First-principles data

Crystal & Symmetry & Functional & Result & measured \\
\hline
cubic molybdenum(III) fluoride & Pm-3m & hybrid DFT (HSE06) & calculated minimum vertical gap between the valence and conduction bands 4.14 eV; ρ 3.74 g/cm3 & MoF3 (R-3c): density 4.64 g/cm³ \\
rhombohedral PS3Y3 & R3c & hybrid DFT (HSE06) & calculated minimum vertical gap between the valence and conduction bands 1.57 eV & - \\
MgV(BO3)2 & R-3 & r2SCAN+U & calculated minimum vertical gap between the valence and conduction bands 1.22 eV & - \\
trigonal silver platinum iodide (Ag2PtI6) & P-31m & hybrid DFT (HSE06) & calculated minimum vertical gap between the valence and conduction bands 1.43 eV & - \\
monoclinic potassium lead copper chloride (K2PbCuCl6) & P2_1/c & hybrid DFT (HSE06) & calculated minimum vertical gap between the valence and conduction bands 1.64 eV & - \\
PHF2 & Pnma & hybrid DFT (HSE06) & calculated minimum vertical gap between the valence and conduction bands 4.75 eV & - \\
Li4BN2(N3) & P4/mmm & DFT (r2SCAN) & calculated minimum vertical gap between the valence and conduction bands 3.56 eV & - \\
orthorhombic Cs-La-Sn compound CsLaSn & Pnma & DFT (r2SCAN) & calculated minimum vertical gap between the valence and conduction bands 0.92 eV & - \\
orthorhombic potassium hafnium fluoride & Cmcm & hybrid DFT (HSE06) & calculated minimum vertical gap between the valence and conduction bands 9.19 eV & - \\
orthorhombic CaF7SiTl & Cmcm & hybrid DFT (HSE06) & calculated minimum vertical gap between the valence and conduction bands 4.43 eV & - \\
cubic AsO6ScSr2 & Fm-3m & hybrid DFT (HSE06) & calculated minimum vertical gap between the valence and conduction bands 5.44 eV; ρ 5.49 g/cm3; energy relative to competing phases 40 meV/atom & - \\
Ca2BiInO6 & R-3 & r2SCANh & calculated minimum vertical gap between the valence and conduction bands 2.53 eV; ρ 6.17 g/cm3; energy relative to competing phases 43 meV/atom & - \\
Ge2SiO6 & C2 & hybrid DFT (HSE06) & calculated minimum vertical gap between the valence and conduction bands 6.18 eV & - \\
orthorhombic strontium calcium magnesium phosphide (SrCaMgP2) & Cmc2_1 & hybrid DFT (HSE06) & calculated minimum vertical gap between the valence and conduction bands 2.28 eV; ρ 2.81 g/cm3 & - \\
PbFCl-type yttrium oxide chloride & - & hybrid DFT (HSE06) & calculated minimum vertical gap between the valence and conduction bands 6.44 eV & - \\
orthorhombic CGSe & Pmc2_1 & hybrid DFT (HSE06) & calculated minimum vertical gap between the valence and conduction bands 1.08 eV; ρ 5.45 g/cm3; energy relative to competing phases 13 meV/atom & CuGaSe2 (chalcopyrite, I-42d): band gap 1.7 eV (direct), density 5.56 g/cm³ \\
triclinic Ba2Ge5S12 & P1 & hybrid DFT (HSE06) & calculated minimum vertical gap between the valence and conduction bands 2.69 eV & - \\
rhombohedral strontium metagermanate & R-3 & hybrid DFT (HSE06) & calculated minimum vertical gap between the valence and conduction bands 5.73 eV; ρ 5.44 g/cm3; energy relative to competing phases 184 meV/atom & SrGeO3 (cubic perovskite, Pm-3m): smallest direct gap 3.5 eV; SrGeO3 (triclinic, P-1): density 4.47 g/cm³ (direct density measurement) \\
rhombohedral strontium mercury oxide (SrHgO2) & R-3 & hybrid DFT (HSE06) & calculated minimum vertical gap between the valence and conduction bands 3.80 eV & - \\
NaLiS & P-62m & hybrid DFT (HSE06) & calculated minimum vertical gap between the valence and conduction bands 4.14 eV & - \\
trigonal F3LiO2Tl2 & P-3m1 & hybrid DFT (HSE06) & calculated minimum vertical gap between the valence and conduction bands 1.66 eV & - \\
monoclinic zinc molybdenum oxide & P2/c & hybrid DFT (HSE06) & calculated minimum vertical gap between the valence and conduction bands 3.57 eV & band gap 3.17 eV (powder, diffuse reflectance) \\
orthorhombic chromium tantalum oxide (CrTa2O6) & Immm & DFT (PBE) & calculated minimum vertical gap between the valence and conduction bands 0.62 eV & - \\
orthorhombic F2Ni2O3Sr2 & Fmmm & hybrid DFT (HSE06) & calculated minimum vertical gap between the valence and conduction bands 1.58 eV & - \\